{"compound": "La3CuO2S3", "space_group": "No. 62", "method": "HSE06", "calculated least direct gap [eV]": 1.83, "calculated band gap with spin-orbit coupling [eV]": 1.83}
{"compound": "RbThTcN4", "space_group": "P21/m", "method": "HSE06", "calculated least direct gap [eV]": 3.12, "calculated band gap with spin-orbit coupling [eV]": 2.99, "calculated least direct gap with spin-orbit coupling [eV]": 3.12}
{"compound": "C13H8AgF3N2O3S2", "space_group": "No. 2", "method": "r²SCAN+rVV10", "calculated least direct gap [eV]": 2.54}
{"compound": "C7H8N2O3", "space_group": "No. 62", "method": "HSE06", "calculated least direct gap [eV]": 2.33, "calculated band gap with spin-orbit coupling [eV]": 2.26}
{"compound": "CaGd2B10O19", "space_group": "C2", "method": "HSE06", "calculated least direct gap [eV]": 7.32}
{"compound": "AcCoF6", "space_group": "No. 12", "method": "r²SCAN+U", "calculated least direct gap [eV]": 2.66, "calculated band gap with spin-orbit coupling [eV]": 2.62}
{"compound": "CsKYb2Bi2", "space_group": "No. 99", "method": "HSE06", "calculated least direct gap [eV]": 1.34, "calculated band gap with spin-orbit coupling [eV]": 0.86, "calculated least direct gap with spin-orbit coupling [eV]": 0.86}
{"compound": "Hg2IrF6", "space_group": "No. 136", "method": "HSE06", "calculated least direct gap [eV]": 1.92}
{"compound": "BaMg2(PO4)2", "space_group": "No. 147", "method": "HSE06", "calculated least direct gap [eV]": 6.63, "calculated band gap with spin-orbit coupling [eV]": 6.63}
{"compound": "AgIn2AsTe2", "space_group": "No. 119", "method": "HSE06", "calculated least direct gap [eV]": 0.52, "calculated band gap with spin-orbit coupling [eV]": 0.32, "calculated least direct gap with spin-orbit coupling [eV]": 0.32}
{"compound": "marcasite-type iron diphosphide", "method": "HSE06", "calculated least direct gap [eV]": 2.05, "calculated band gap with spin-orbit coupling [eV]": 1.55, "expt.": "band gap = 0.37 eV"}
{"compound": "PbNiPuO6", "space_group": "No. 163", "method": "HSE06", "calculated least direct gap [eV]": 1.05}
{"compound": "NaZn2BO4", "space_group": "No. 121", "method": "HSE06", "calculated least direct gap [eV]": 4.56, "calculated band gap with spin-orbit coupling [eV]": 4.37}
{"compound": "NiGeF4", "space_group": "No. 31", "method": "HSE06", "calculated least direct gap [eV]": 5.13}
{"compound": "ZnTa4Te4Se4", "space_group": "F-43m", "method": "r²SCAN+rVV10", "calculated least direct gap [eV]": 0.69, "calculated band gap with spin-orbit coupling [eV]": 0.26}
{"compound": "rubidium strontium phosphate", "space_group": "No. 62", "method": "HSE06", "calculated least direct gap [eV]": 7.05, "calculated band gap with spin-orbit coupling [eV]": 7.05}
{"compound": "YGaI4", "space_group": "No. 12", "method": "HSE06", "calculated least direct gap [eV]": 1.84, "calculated band gap with spin-orbit coupling [eV]": 1.75, "calculated least direct gap with spin-orbit coupling [eV]": 1.77}
{"compound": "NaSm2CuS4", "space_group": "No. 63", "method": "HSE06", "remark": "4f levels left out", "calculated least direct gap [eV]": 1.91}
{"compound": "V3OF5", "space_group": "No. 12", "method": "HSE06", "calculated least direct gap [eV]": 0.47}
{"compound": "ordered InI0.2Br0.8", "space_group": "No. 12", "method": "r²SCAN+rVV10", "calculated least direct gap [eV]": 1.04, "calculated band gap with spin-orbit coupling [eV]": 0.97}
{"compound": "germanium-III", "method": "HSE06", "calculated least direct gap [eV]": 0.96, "calculated band gap with spin-orbit coupling [eV]": 0.92}
{"compound": "NdYS3", "space_group": "Pnma", "method": "HSE06", "remark": "4f levels left out", "calculated least direct gap [eV]": 1.53}
{"compound": "RbCeAuS3", "space_group": "No. 63", "method": "HSE06", "calculated least direct gap [eV]": 1.91, "calculated band gap with spin-orbit coupling [eV]": 1.60, "calculated least direct gap with spin-orbit coupling [eV]": 1.73}
{"compound": "BaSr2MnSe4", "space_group": "No. 63", "method": "HSE06", "calculated least direct gap [eV]": 2.77}
{"compound": "PbMoF5", "space_group": "No. 15", "method": "HSE06", "calculated least direct gap [eV]": 3.79}
{"compound": "C5H6N4OS", "space_group": "No. 15", "method": "HSE06", "calculated least direct gap [eV]": 3.40, "calculated band gap with spin-orbit coupling [eV]": 3.32}
{"compound": "half-Heusler HfNiSi", "method": "HSE06", "calculated least direct gap [eV]": 1.62, "calculated band gap with spin-orbit coupling [eV]": 0.83, "calculated least direct gap with spin-orbit coupling [eV]": 1.46}
{"compound": "Rb2CuCl4", "space_group": "Cmce", "method": "r²SCAN+U+rVV10", "calculated least direct gap [eV]": 1.83}
{"compound": "Rb2TaBr6", "space_group": "Fm-3m", "method": "HSE06", "calculated least direct gap [eV]": 1.38}
{"compound": "PuZrF7", "space_group": "No. 4", "method": "HSE06", "calculated least direct gap [eV]": 3.62}
{"compound": "Na2Cr2TiSe6", "space_group": "C2/m", "method": "HSE06", "calculated least direct gap [eV]": 1.32}
{"compound": "Li2MnAsO6", "space_group": "C2", "method": "HSE06", "calculated least direct gap [eV]": 0.32}